Simulation summary

Formula	Space group	System	Method	Remark	Result	experimental value
BaTa<sub>2</sub>O<sub>6</sub> (barium metatantalate)	P4/mmm, no. 123	(100) surface	band alignment in G0W0 (on r2SCAN's bands)	-	ionisation energy by G0W0 6.89 eV; electron affinity by G0W0 at the most stable face 2.95 eV	-
Al2SeS2	I41md	-	HSE06 hybrid DFT	-	calculated least direct gap 3.93 eV	-
Rh2In2Sn	Immm	-	r2SCAN meta-GGA	-	magnetic moment 0.0 μB/atom	-
BeThP<sub>2</sub>	I-42d, no. 122	-	r2SCAN+rVV10	-	volume 19 Å³/atom	-
TlHF2	I4/mcm	-	r2SCAN+rVV10	-	volume 15 Å³/atom	-
Si: silicon with 1 C, 1 N and 2 H added, and 1 Si removed, in charge state −1, structure 961af8	-	-	our DFT code (PBEsol)	-	energy from the start -0.11 eV	-
TbNiGe3	Cmmm	-	r2SCAN meta-GGA	4f moments left out	magnetic moment 0.0 μB/atom	-
calcite-type indium borate	-	point defect N<sub>O</sub>	r2SCAN, against HSE06's band edges	-	defect's donor level, below the conduction-band bottom 4.41 eV; dopant's acceptor level above the valence-band top 2.87 eV; defect's deepest level, from the nearer band edge 1.83 eV	-
BaHCl	P4/nmm	-	HSE06 hybrid DFT	-	calculated least direct gap 4.52 eV	-
AcRh2	Fd-3m	-	r2SCAN meta-GGA	-	magnetic moment 0.0 μB/atom	-
YF<sub>3</sub> (yttrium fluoride)	P6<sub>3</sub>/m, no. 176	-	a calculation of Ce³⁺'s light (PBEsol ΔSCF and a learned potential's force constants)	-	width of each of Ce³⁺'s two emission bands at 300 K 345 meV	-
Ca2P2Se6	P21/c	-	r2SCAN+rVV10	-	formation energy -1.0 eV/atom	-
Zn<sub>3</sub>(PO<sub>4</sub>)<sub>2</sub> (zinc phosphate)	P1, no. 1	-	r2SCAN+rVV10	-	magnetic moment 0.0 μB/atom	-
TiNi12Si3	Im-3m	-	r2SCAN meta-GGA	-	volume 11 Å³/atom	-
4H-SiC grown at T = 2200 °C with anion share 1 and doped with Al to 10^20.5 cm^-3	-	-	our DFT code (r2SCAN)	in holes, at the solubility limit	log10 of the doping limit per cm³ 20.65	-
Pb2CdI6	P-31m	-	r2SCAN+rVV10	-	volume 41 Å³/atom	-
fluorite-type uranium dinitride	-	no spin	r2SCAN+rVV10	-	volume 12 Å³/atom	UN2 (Fm-3m): volume = 12.48 Å³/atom (diffraction)
Li2ThTe3	C2/m	-	r2SCAN+rVV10	-	density 5.94 g/cm³; energy above competing phases 12 meV/atom; cohesive energy 4.14 eV/atom	-
Cs2SiF6	Fm-3m	-	HSE06 hybrid DFT	-	calculated band gap 9.3 eV	-
HfO2: polar orthorhombic HfO2 with 2 Si and 2 H added, and 2 Hf removed, structure 8ab884	-	-	our DFT code (PBEsol)	-	energy from the start -1.83 eV	-
Pt<sub>2</sub>LaBaSi<sub>2</sub>	P2<sub>1</sub>, no. 4	-	r2SCAN meta-GGA	-	formation energy -1.1 eV/atom	-
Rh<sub>3</sub>Th<sub>7</sub>	P6<sub>3</sub>mc, no. 186	(10-10) surface	r2SCAN meta-GGA	-	surface energy 1.2 J/m2	-
La2ThTe3	I4/mmm	(001) surface	r2SCAN+rVV10	-	work function 3.1 eV	-
NdPO<sub>4</sub> (neodymium phosphate)	C222, no. 21	-	PBEsol, with faces that a learned potential relaxed and DFT didn't	-	formation energy of a 5 nm particle, from slabs that a learned potential relaxed and DFT didn't -2.919 eV per atom	-
Pb<sub>3</sub>AgSe<sub>4</sub>	I4/mcm, no. 140	(110) surface	r2SCAN+rVV10	-	surface energy 0.4 J/m2	-
W<sub>2</sub>B (ditungsten boride)	I4/mcm, no. 140	-	DFT (PBE)	-	magnetic moment 0.0 μB/atom	-
Cr³⁺-doped Cs<sub>2</sub>NaInF<sub>6</sub> at 8 GPa	-	-	VASP and PySCF (embedded CASSCF)	-	²E level 2.441 eV; ⁴T2 absorption 1.830 eV; Stokes shift of ⁴T2 0.328 eV; emission energy 1.502 eV	-
Al<sub>7</sub>CuTh<sub>4</sub>H	P3m1, no. 156	no spin	r2SCAN meta-GGA	-	volume 21 Å³/atom	-
HfEuP<sub>2</sub>	R-3m, no. 166	-	r2SCAN meta-GGA	-	largest atomic moment 6.63 μB; magnetisation 0.00 T; size of the spin polarisation at Fermi level 0.0 %; lead of parallel spins over the best other order -7 meV per magnetic atom	-
Hg<sub>3</sub>S<sub>2</sub>F<sub>2</sub>	I2<sub>1</sub>3, no. 199	point defect O<sub>F</sub>	the study of a defect (r2SCAN, against HSE06's band edges)	-	peak energy of the emission 1.14 eV; defect's classical barrier to capture 0.56 eV	-
PtLi	P-6m2, no. 187	(0001) surface	r2SCAN meta-GGA	-	surface energy 1.2 J/m2	-
LiGeBO4	I-4	-	r2SCAN+rVV10	-	magnetic moment 0.0 μB/atom	-